Calculated properties

Within PBEsol, Al2 Th1 in P6/mmm is found to have a bulk modulus of 92 GPa. Within r2SCAN, As1 Mg1 O6 V1 in Cm (pressure: 1.5 GPa) is found to have an a-axis lattice constant of 9.073 Å, a unit-cell parameter b of 3.513 Å, a c-axis lattice parameter of 6.552 Å, a ρ of 4.191 g/cm³, an average nearest-neighbor distance of 1.750 Å and a shortest bond length from As to its first coordination sphere of 1.684 Å. Within PBE, Cr4 Cu1 Ga1 S8 in F-43m (+2% strain along the [111] axis, no transverse cell relaxation) is found to have a max. atomic spin moment m<sub>s</sub> of 2.697 Bohr magnetons and a strain energy of 3.065 meV atom⁻¹. As measured, unstrained Cr4 Cu1 Ga1 S8 (F-43m) has an ordered moment of 2.47 μB (for Cr, 2 K, powder neutron diffraction). Within PBEsol, fluorite-type SrF<sub>2</sub> (under biaxial strain of +1.2% in the (110) plane) is found to have a lowest optical-branch frequency at the BZ center (negative for an imaginary mode) of 201.2 cm^-1 and a direction-averaged optical dielectric constant of 2.270. In the lab, unstrained SrF2 (fluorite, Fm-3m) shows an electronic permittivity of 2.07 (80 K). Ge3 Sn1 in R3m (+1% biaxial strain in (0001), no Poisson relaxation) was studied in PBEsol, where its average nearest-neighbor distance equals 2.521 Å, its shortest bond length from Ge to its first coordination sphere equals 2.463 Å and its largest Ge–ligand distance in the first coordination shell equals 2.658 Å. Al1 Na1 Pt3 in P6/mmm (+1% strain applied along the [0001] axis) was studied in PET-OMAD-S (machine-learned potential), where its strain energy equals 1.116 meV atom⁻¹ and its uniaxial stress (tension positive) equals 2.162 GPa. F3 Li2 Na1 in P2/m (under biaxial strain of +0.5% in the (010) plane) was studied in PET-MAD-S 1.6 (machine-learned potential), where its strain energy equals 0.178 meV atom⁻¹ and its average in-plane normal stress (+ tensile, − compressive) equals 0.609 GPa. Within PBE0@PBE, O4 Si1 Sn1 in P321 is found to have a calculated minimum vertical band gap of 4.798 eV.